crystal  symmetry  theory  remark  result  measured
tetragonal PZT 50/50  P4mm  PBEsol  -  lowest zone-center optical phonon frequency (negative if imaginary) 40.48 1/cm; orientationally averaged electronic relative permittivity ε_r,∞ 6.542; isotropically averaged refractive index n(λ → ∞) 2.558; extraordinary minus ordinary refractive index -0.081  PbZr0.5Ti0.5O3 (alloy, P4mm): refractive index 2.54 (film, ellipsometry at 633 nm); PbZr0.5Ti0.5O3 (perovskite, P4mm): electronic permittivity 5.64 (film, spectroscopic ellipsometry)
CuAu-ordered GaInSb2  -  PBEsol  doubtful: the k-mesh, or the interpolation on it, may be too coarse  Hill shear modulus 20.36 GPa; Young's modulus (Voigt–Reuss–Hill average) 53.33 GPa; Poisson's ratio (Hill) 0.310; empirical-model Hv 3.074 GPa; polycrystalline longitudinal sound velocity 3.622 km/s; polycrystalline shear wave velocity 1.902 km/s  -
B2 ZnGd  -  LDA  -  magnetization M 3.6 μ_B/atom  saturation moment per atom 3.35 μB (CsCl type)
rhombohedral Pb2SSe  R3m  PBE  -  cell parameter a 4.777 Å; c-axis lattice parameter 23.54 Å; density 5.627 g/cm^3; average nearest-neighbor distance 2.911 Å; shortest distance between lead and a neighbouring atom 2.889 Å  -